Q: What does HSE06 give for Na6Ga3Al3Te4O24 (I-43d, no. 220)?
A: The calculated minimum vertical gap between the valence and conduction bands is 4.41 eV.

Task: estimate the HSE06 result for Ag4Nb5MoO15F5 (P1, no. 1).
Answer: calculated minimum vertical gap between the valence and conduction bands 2.42 eV and calculated band gap with SOC 2.38 eV

Task: estimate the HSE06 result for Cr2B9P13 (P3m1, no. 156).
Answer: calculated minimum vertical gap between the valence and conduction bands 0.87 eV

Task: estimate the HSE06 result for KCu2SiS4 (Pbcm, no. 57).
Answer: calculated minimum vertical gap between the valence and conduction bands 1.16 eV

Q: What does r2SCAN give for CdSeS (Pca21)?
A: The calculated minimum vertical gap between the valence and conduction bands is 1.45 eV.

Q: What does r2SCAN give for BiB2AsO6 (P1, no. 1)?
A: The calculated minimum vertical gap between the valence and conduction bands is 3.78 eV.

Q: What does HSE06 give for Co4Sc3Cr2V3O16 (P2, no. 3)?
A: The calculated minimum vertical gap between the valence and conduction bands is 2.79 eV.

Q: What does HSE06 give for GdLu3O6 (Ia-3)?
A: The calculated minimum vertical gap between the valence and conduction bands is 5.31 eV and the calculated band gap with SOC is 5.18 eV.

Task: estimate the HSE06 result for Zn2TiO4 (R-3).
Answer: calculated minimum vertical gap between the valence and conduction bands 5.13 eV
When Zn2TiO4 (cubic inverse spinel, Fd-3m) is measured, the optical gap is 3.56 eV (direct Tauc plot, phase assigned within multiphase powder, diffuse reflectance Tauc plot).

Task: estimate the r²SCAN+U result for Sc7V9O24 (P1, no. 1).
Answer: calculated minimum vertical gap between the valence and conduction bands 1.06 eV

Q: What does HSE06 give for Be3TeSe2 (Imm2)?
A: The calculated minimum vertical gap between the valence and conduction bands is 2.81 eV.

Task: estimate the HSE06 result for GeAs (germanium arsenide) (C2/m, no. 12).
Answer: calculated minimum vertical gap between the valence and conduction bands 1.63 eV and calculated band gap with SOC 1.62 eV
When it is measured, the band gap is 0.8 eV (monoclinic layered, single crystal, 77 K, scanning tunnelling spectroscopy).

Q: What does HSE06+D3 give for KSnP (R3m)?
A: The calculated minimum vertical gap between the valence and conduction bands is 2.06 eV, the calculated band gap with SOC is 1.60 eV, the mass density is 3.73 g/cm^3 and the energy relative to competing phases is 35 meV per atom.

Q: What does r²SCAN+U give for BiMg6ScO9 (P2_1/m, no. 11)?
A: The calculated minimum vertical gap between the valence and conduction bands is 3.40 eV.

Task: estimate the HSE06 result for NbSbO5 (Cc, no. 9).
Answer: calculated minimum vertical gap between the valence and conduction bands 4.09 eV

Task: estimate the HSE06 result for Na2O2 (sodium peroxide) (Cmce, no. 64).
Answer: calculated minimum vertical gap between the valence and conduction bands 4.73 eV